Simulation summary

Within PBE+D3, W5Si3-type Cr5Si3 is found to have a net spin moment of 0.00 μB/atom. ferric selenite (P63/m, no. 176) was studied in optB86b-vdW (remark: in its own antiferromagnetic order), where its net spin moment equals 0.00 μB/atom. Within PBE0, tetragonal dimolybdenum nitride is found to have a net spin moment of 0.00 μB/atom. Within HSE06+D3, Na2IrO3 (C2/m) is found to have a net spin moment of 0.17 μB/atom. Cu12 S13 Sb4 (I-43m, no. 217) was studied in r2SCAN meta-GGA, where its net spin moment equals 0.07 μB/atom. Within vdW-DF-cx, β-Ti3Au is found to have a net spin moment of 0.00 μB/atom. Within RPBE, Cs2AgF4 (Cmce) is found to have a net spin moment of 0.14 μB/atom. As measured, it has a saturation moment per atom of 0.1143 μB (K2NiF4-type layered perovskite, powder, 5 K, field-magnetization scan). Ca1 Fe4 Sb12 (Im-3, no. 204) was studied in r2SCAN+rVV10 (remark: in its own antiferromagnetic order), where its net spin moment equals 0.00 μB/atom. Ce1 In3 (Pm-3m, no. 221) was studied in revTPSS (remark: in its own antiferromagnetic order), where its net spin moment equals 0.00 μB/atom. uranium trialuminide (Pm-3m, no. 221) was studied in r2SCAN+D4 (remark: in its own antiferromagnetic order), where its net spin moment equals 0.00 μB/atom. Within vdW-DF-cx, FeO (Fm-3m) (remark: in its own antiferromagnetic order) is found to have a net spin moment of 0.00 μB/atom. molybdenum tribromide (Pmmn, no. 59) was studied in r2SCAN+rVV10 (remark: in its own antiferromagnetic order), where its net spin moment equals 0.00 μB/atom.